| Formula | Space group | Theory | Volume [Å³/atom] | experiment |
|---|---|---|---|---|
| tetragonal Ti12NiAl3 | No. 123 | r²SCAN | 16.2 | - |
| monoclinic C2H12GaN2O11P3 | No. 9 | r2SCAN+rVV10 | 9.0 | volume 9.26 Å³/atom (293 K, diffraction) |
| orthorhombic Co3Rh2Ga8 | No. 65 | r²SCAN | 14.5 | - |
| tetragonal CuIn2Ga8 | No. 123 | r²SCAN | 19.4 | - |
| monoclinic C13H13BrN2O5 | No. 4 | r2SCAN+rVV10 | 9.8 | - |
| tetragonal NdAg2Si2 | No. 139 | r²SCAN | 19.1 | volume 18.97 Å³/atom (diffraction) |
| monoclinic Na2MnTiS4 | No. 10 | r²SCAN | 18.8 | - |
| MgPdGa | Pnma | r²SCAN | 16.4 | - |
| monoclinic Y3CuTe2 | No. 12 | r2SCAN+rVV10 | 27.2 | - |
| triclinic C2H6MnO6P2 | No. 2 | r2SCAN+rVV10 | 9.4 | volume 9.61 Å³/atom (298 K, diffraction) |
| tetragonal Co2RhPd | No. 123 | r²SCAN | 13.0 | - |
| monoclinic IrCu3Zn | No. 11 | r²SCAN | 12.5 | - |
| Sr2CaAu | Cmcm | r²SCAN | 38.6 | - |
| tetragonal Ca2Pd | No. 140 | r²SCAN | 27.4 | - |
| tetragonal ordered YNbGe0.5Si0.5 | No. 99 | r²SCAN | 21.0 | - |
| rhombohedral Ta2MnAl3 | No. 166 | r²SCAN | 15.2 | - |